indium antimonide (InSb), uniaxially strained by +2.4% along [110] | DFT-LDA | volume per atom: 34.0 Å³ per atom; vs experimental value: unstrained InSb (F-43m): volume 33.85 Å³/atom (diffraction)
FeTa5 in P4/mmm, #123 | MACE-MPA-0 (machine-learned potential) | volume per atom: 17.0 Å³ per atom
Hf2ZrTe4SSe in Cm | r2SCAN+D3(BJ) | volume per atom: 28.8 Å³ per atom
Hf2Mo2V in R-3m, #166, uniaxially strained by +3.6% along [11-20] | HSE06 hybrid DFT | volume per atom: 17.5 Å³ per atom
SeSnY2 in R-3m, #166 | DFT-LDA | volume per atom: 25.1 Å³ per atom
Ca3PbS4 in P4/mmm, at 2 GPa | DFT (PBEsol) | volume per atom: 22.6 Å³ per atom
CoNbPd in Imm2, #44 | PET-OMat-S (machine-learned potential) (remark: doubtful) | volume per atom: 14.8 Å³ per atom
Cd2Cs in Imma, #74 | PET-OMat-S (machine-learned potential) | volume per atom: 40.1 Å³ per atom
scheelite lanthanum niobate | HSE06 hybrid DFT | volume per atom: 14.1 Å³ per atom; vs experimental value: LaNbO4 (C2/c): volume 13.95 Å³/atom (diffraction)
AlB2LaO6 in R-3, #148 | SevenNet-0 (machine-learned potential) | volume per atom: 10.7 Å³ per atom
VW in Pm-3m, #221 | HSE06 hybrid DFT | volume per atom: 14.3 Å³ per atom
IrRuCu2Al4 in Cmm2 | r2SCAN+SOC | volume per atom: 13.2 Å³ per atom